DFT results

crystal  symmetry  system  functional  remark  result  experiment
monoclinic TiPt₅  #10  -  EAM (force field)  -  average volume per atom 15.3 Å^3/atom  -
trigonal BaTiP₂S₈  #147  neutral V_P defect, simulation box of 36 atoms  rev-vdW-DF2  -  net spin magnetic moment per cell 0.999 Bohr magnetons; largest on-site spin moment 0.212 Bohr magnetons  -
Ag3Al  P4/mmm  neutral Ag vacancy (site 3 of 4), 32-atom cell  DFT (PBEsol)  -  electronic DOS in a window of about ±0.4 eV centered on the Fermi energy 0.278 states/eV per atom  -
BaTiO3  Pm  Si substituting for O (next to 1 Ti), 1 in 18  DFT (PBEsol)  -  unit cell dimension a 4.416 Å; cell parameter along the b axis 3.876 Å; c lattice constant 4.067 Å; avg. dopant–NN distance 2.372 Å; volume change per atom 9.986 %  -
Y3SbO7  Cmcm  Ge substituting for Sb, 1 in 4  hybrid DFT (HSE06)  -  calculated max. energy gap near E_F 4.330 eV; calculated E_LUMO − E_HOMO 0.675 eV; net spin magnetic moment per cell 1 Bohr magnetons; largest on-site spin moment 0.216 Bohr magnetons  -
PtCoGe  -  (010) thin film, ~9 Å thick, indexed on the ordered crystal's axes, outermost Co replaced by Ru  DFT (r2SCAN)  -  electronic DOS in a window of about ±0.2 eV centered on the Fermi energy 0.684 states/eV per atom; spin polarization P close to the Fermi level -33.47 %; largest on-site spin moment 1.712 Bohr magnetons  -
trigonal AlBN₂  #156  neutral N_Al defect, 36-atom host supercell, chemical potentials taken from the elemental phases  DFT (r2SCAN)  -  E_form 7.40 eV  -
trigonal B₃P₂Sb  #156  -  DFT (r2SCAN)  -  unit cell dimension a 3.387 Å; c lattice constant 16.61 Å  -
rhombohedral V₃Cr₃Pd₂  #155  -  DFT (PBEsol)  -  bulk modulus B 108 GPa  -
YZn2Ga2  I4/mmm  (100) surface, 8.1 Å film  vdW-DF3-opt2  -  E_vac − E_F 4.31 eV  -
LiZnSc4Ni2  P4/mmm  -  GAM  -  average volume per atom 18.2 Å^3/atom  -
monoclinic beryllium diphosphide  #15  -  BLYP  -  calculated max. energy gap near E_F 1.064 eV; calculated E_LUMO − E_HOMO 1.064 eV  -
tetragonal Ti₂Co₃Al₃  #99  Pb_Al defect (12-fold site), 1 out of 12  hybrid DFT (HSE06)  -  substitution energy E_sub 1.77 eV  -
Ca2Pd3Zn  R-3m  Zr substituting for Ca, 1 in 8  MACE-MPA-0 (machine-learned potential)  -  substitution energy E_sub 1.01 eV  -
rock-salt thorium monocarbide(001)  #225  7.9-Å-thick slab  DFT (r2SCAN)  -  specific surface energy 0.96 J/m²  -
orthorhombic Nb₅Al(010)  #65  6.8-Å-thick slab  r2SCAN+SOC  doubtful: it includes the strain energy of another functional's geometry  specific surface energy 2.62 J/m²  -
rutile-type silicon dioxide  -  Au_Si defect, 1 out of 16  DD-r2SCANH  doubtful  calculated max. energy gap near E_F 3.821 eV  undoped SiO2 (P42/mnm): optical gap = 8.75 eV (single crystal, 290 K, optical absorption threshold)
tetragonal Ti₄Mo  #87  -  rVV10  -  calculated E_g 0.00 eV  -
Tl4SiS4  Cc  Cd substituting for Tl (site 1 of 4), 6.25% Cd  DFT (PBEsol)  -  calculated max. energy gap near E_F 0.905 eV; calculated E_LUMO − E_HOMO 0.000 eV  undoped Tl4SiS4 (phase not stated): band gap = 2.2 eV
hexagonal TiMnGaC  #187  Si_C defect, 1 out of 8  DFT (r2SCAN)  doubtful  c lattice constant 12.61 Å; volume change per atom 4.703 %  -
orthorhombic Sc₄SbTe₃  #65  -  GAM  -  electronic DOS in a window of about ±0.4 eV centered on the Fermi energy 0.670 states/eV per atom  -
TiCu2Ag6  Immm  -  DFT (r2SCAN)  doubtful  formation energy referenced to the I4/mmm phases of TiCu₈ and TiAg₈ 78.47 meV/atom  -
Cr5Rh  P4/mmm  -  CHGNet 0.3.0 (machine-learned potential)  -  average volume per atom 12.2 Å^3/atom  -
cubic Sc₆In₂N  #225  neutral Inᵢ defect, simulation box of 36 atoms  hybrid DFT (HSE06)  -  electronic DOS in a window of about ±0.4 eV centered on the Fermi energy 0.684 states/eV per atom  -
Hg4TeSO8  P2  -  rev-vdW-DF2  -  electron band mass 0.33 mₑ  -
trigonal vanadium(II) bromide  #164  neutral v_Br defect, simulation box of 27 atoms  r2SCAN+D3(BJ)  not the ground state  net spin magnetic moment per cell 28 Bohr magnetons; largest on-site spin moment 2.830 Bohr magnetons  -
cubic LiNi₂Si(110)  #225  7.7-Å-thick slab  HISS  -  calculated E_g 0.00 eV  -
AsP5  -  sheet  LAK  doubtful  E_vac − E_VBM 5.44 eV  -
ScTaGa  P4/nmm  -  LAK  -  electronic DOS in a window of about ±0.4 eV centered on the Fermi energy 0.524 states/eV per atom  -
ScGa2Al3N6  P3m1  neutral N vacancy (site 2 of 6), 36-atom cell  TPSS  -  calculated max. energy gap near E_F 1.278 eV; calculated E_LUMO − E_HOMO 0.168 eV  -
HfNbMnCo  F-43m  (110) surface, 4.3 Å film  TASK  -  magnetic moment per atom 0.72 Bohr magnetons per atom  -
awaruite (Ni₃Fe)  -  Nb_Fe defect, 1 out of 8  OFR2  -  electronic DOS in a window of about ±0.4 eV centered on the Fermi energy 0.774 states/eV per atom; spin polarization P close to the Fermi level -52.61 %; net spin magnetic moment per cell 34.59 Bohr magnetons; largest on-site spin moment 3.042 Bohr magnetons  -